Calculated properties

With GGA-PBE, we obtain for GdNiCu2 intermetallic (R-3m, #166) a compression modulus of 105 GPa. With r²SCAN, we obtain for KSc2SbSe2 (P-3m1) a density of 4.33 g/cm³ and an E_coh of 4.37 eV atom⁻¹. Calculations on DyTaRh6 intermetallic (Fm-3m, #225) with r²SCAN yield a formation energy per atom of -0.59 eV atom⁻¹. With r²SCAN, we obtain for Ca2Be2ZrN4 (calcium beryllium zirconium nitride) (R-3m, #166) a magnetic moment per atom of 0.00 Bohr magnetons per atom. With r2SCAN+rVV10, we obtain for Pm4S3 (promethium sulfide) (R-3m, #166) (element: F) (remark: 4f levels left out) a calculated Eg (F-filled) of 0.00 eV. Calculations on NaIr2As2 (I4/mmm) with r2SCAN+rVV10 yield a calculated VBM–CBM gap of 0.00 eV. With PBEsol+DMFT at 600 K with a fixed double counting, paramagnetic, we obtain for Fe3Co4Ga (Im-3m) (double counting: fixed, kelvin: 600) a DMFT spectral gap in the paramagnetic state of 0.0 eV, a largest long-lived local moment along one axis in paramagnetic DMFT of 2.5 μB and a largest equal-time local moment along one axis in DMFT of 2.72 μB. Calculations on Zr4P3 (zirconium phosphide) (R-3m, #166) with r2SCAN+rVV10 yield a density of 5.58 g/cm³, an E_hull (compound itself excluded from the hull) of 151 meV atom⁻¹, an E_coh of 6.24 eV atom⁻¹ and a D(EF) of 0.44 per eV per atom. With GGA-PBE, we obtain for CsCaBi intermetallic (P4/nmm, #129) a calculated direct gap Eg^dir of 1.14 eV. With r2SCAN+U, we obtain for BiCrO3 (bismuth chromium oxide) (R3c, #161) a mean atomic volume of 12.0 Å³ per atom. As measured, BiCrO3 (C2/c) has a volume of 11.79 Å³/atom (130 K, diffraction). Calculations on Sc2Re3Al intermetallic (P63/mmc, #194) with r²SCAN yield a density of 10.97 g/cm³, an E_hull (compound itself excluded from the hull) of -19 meV atom⁻¹, an E_coh of 6.15 eV atom⁻¹ and a D(EF) of 0.62 per eV per atom. With r2SCAN+U, we obtain for CoV3O6 (cobalt vanadium oxide) (P1, #1) a shear modulus μ of 85 GPa and an E-modulus of 222 GPa. Calculations on FeCo2Pt intermetallic (P4/mmm, #123) with GGA-PBE yield a density of 12.24 g/cm³, an E_hull (compound itself excluded from the hull) of 20 meV atom⁻¹, an E_coh of 5.22 eV atom⁻¹ and a D(EF) of 0.93 per eV per atom. Calculations on TlBSe2S (Cc, #9) with optB86b-vdW yield a density of 5.87 g/cm³ and an E_hull (compound itself excluded from the hull) of -6 meV atom⁻¹. Calculations on Li2Y3CuGe3 (lithium yttrium copper germanide) (Amm2, #38) with GGA-PBEsol yield a magnetic moment per atom of 0.00 Bohr magnetons per atom. Calculations on Cs2RbInCl6 (Fm-3m) with r2SCAN+rVV10 yield a density of 3.32 g/cm³, an E_hull (compound itself excluded from the hull) of 29 meV atom⁻¹ and an E_coh of 3.32 eV atom⁻¹. Calculations on MgCAs2 (I-42d, #122) with HSE06 yield a calculated direct gap Eg^dir of 0.40 eV and a density of 4.47 g/cm³. With r2SCAN+rVV10, we obtain for Lu3Zn2P3S2 (R3m) a density of 6.60 g/cm³, an E_hull (compound itself excluded from the hull) of 5 meV atom⁻¹ and an E_coh of 4.87 eV atom⁻¹. Calculations on Ruddlesden-Popper Zr2Ba3S7 (I4/mmm, #139) with GGA-PBE yield a calculated VBM–CBM gap of 0.52 eV. Experiment gives Zr2Ba3S7 (P42/mnm) a band gap of 1.28 eV (single crystal, 295 K, photoluminescence peak). Calculations on Ta2FeB2 (P4/mbm) with r²SCAN yield a largest atom-resolved magnetic moment of 2.19 μB, a saturation magnetic polarisation Js of 0.00 T, an unsigned degree of spin polarisation at EF of 0.0 % and a ferromagnetic stabilization energy relative to the lowest competing magnetic order of -52 meV per magnetic atom. With r²SCAN, we obtain for Li3Fe5O9 (lithium iron oxide) (P21, #4) a mean atomic volume of 11.8 Å³ per atom. Calculations on FeMoO4 (iron molybdenum oxide) (P2/c, #13) with r²SCAN yield a formation energy per atom of -1.88 eV atom⁻¹. Experimentally, FeMoO4 (phase not stated) has a formation enthalpy of -257 kcal/mol (298 K). Calculations on CsKNaSb (P-6m2) with GGA-PBE yield a magnetic moment per atom of 0.00 Bohr magnetons per atom. With r²SCAN, we obtain for Zr2NiSi2 (zirconium nickel silicide) (C2/m, #12) a mean atomic volume of 16.0 Å³ per atom. Calculations on RhErGeH (Pnma, #62) with r²SCAN yield a density of 10.00 g/cm³ and a D(EF) of 0.313 per eV per atom. Calculations on Ba2Sr3Cl9 (barium strontium chloride) (C2, #5) with r2SCAN+rVV10 yield a mean atomic volume of 31.4 Å³ per atom. With r²SCAN, we obtain for ordered Mg0.75Zn0.25O (P2/c, #13) a density of 4.47 g/cm³, an E_hull (compound itself excluded from the hull) of 23 meV atom⁻¹ and an E_coh of 4.86 eV atom⁻¹. Calculations on LaPaO4 (lanthanum protactinium oxide) (I41/amd, #141) with HSE06 yield a calculated direct gap Eg^dir of 4.61 eV. With HSE06, we obtain for K2CaSe2 (potassium calcium selenide) (P-3m1, #164) a calculated direct gap Eg^dir of 3.15 eV. Calculations on Fe2VO4 (R3m) (transition: Curie) with PBE force theorem, mean field yield a MFA Curie temperature from force-theorem Jij of 1238 K. Calculations on Cs2OsF6 (cesium osmium fluoride) (P-3m1, #164) with r²SCAN (remark: the magnetic order is undecided) yield a largest atom-resolved magnetic moment of 1.00 μB, a saturation magnetic polarisation Js of 0.00 T and a ferromagnetic stabilization energy relative to the lowest competing magnetic order of 0.0 meV per magnetic atom. Calculations on ZnMoO4 (zinc molybdenum oxide) (P3121, #152) with r²SCAN yield a mean atomic volume of 17.7 Å³ per atom. Experimentally, ZnMoO4 (P-1) has a volume of 14.27 Å³/atom (diffraction).